DFT results

Formula & Space group & System & Method & Energy above the Pourbaix hull at pH = 7 and E = 0 V [eV/atom] & Fraction of non-O, non-H atoms dissolved or released as gas at pH 7 and 0 V [%] & Volume of O-bearing solid corrosion products normalized to the volume of material consumed (pH 7, 0 V) \\
\hline
LiMgTa2O4F & P-6c2 & pH: 7 & a Pourbaix diagram (r²SCAN, with tabulated energies of ions and oxides) & 0.48 & 60 & 0.9 \\